Task: estimate the N12 result for Al substituting for Ga in La5Ru3Ga2 (I213) (1 in 8) (remark: doubtful: it includes the strain energy of another functional's geometry).
Answer: substitution energy 0.23 eV

Q: What does r2SCAN give for Mn substituting for Re in a sheet of ReOF2 (1 in 8)?
A: The net spin moment of the cell is 0.000 μB and the largest spin moment on one atom is 2.751 μB.

Q: What does PBEsol give for Au5Cu3Ni (Fmm2, No. 42)?
A: The volume is 14.5 Å³ per atom.

Q: What does LAK give for Mo3VSe5Te3 (Pm, No. 6) (remark: doubtful: it includes the strain energy of another functional's geometry)?
A: The formation energy is -0.46 eV per atom.

Task: estimate the HSE06 result for phosphorus replacing aluminum in delafossite AgAlO2 (R-3m, No. 166) (on 1 of 7 sublattice sites).
Answer: calculated widest gap near the Fermi level 1.585 eV and calculated gap between filled and empty levels 0.000 eV
In experiments on undoped AgAlO2 (R-3m), the optical gap is 3.6 eV (powder, diffuse reflectance).

Q: What does HSE12s give for the (11-20) surface of BaZn2Sb2 (P-3m1, No. 164) (9.1 Å slab) (remark: doubtful: this k-mesh is coarse for a metal)?
A: The ionization energy is 3.83 eV.

Q: What does r2SCAN+rVV10 give for a neutral iridium vacancy defect in Y2IrNi (Fm-3m, No. 225) (32-atom cell, μi = μi(pure element))?
A: The formation energy is 1.95 eV.

Task: estimate the PET-OMat-S+D3(BJ) (machine-learned potential) result for a neutral aluminum interstitial in ordered In0.2Al0.8N (Imm2, No. 44) (50-atom cell, μi = μi(pure element)).
Answer: formation energy 4.25 eV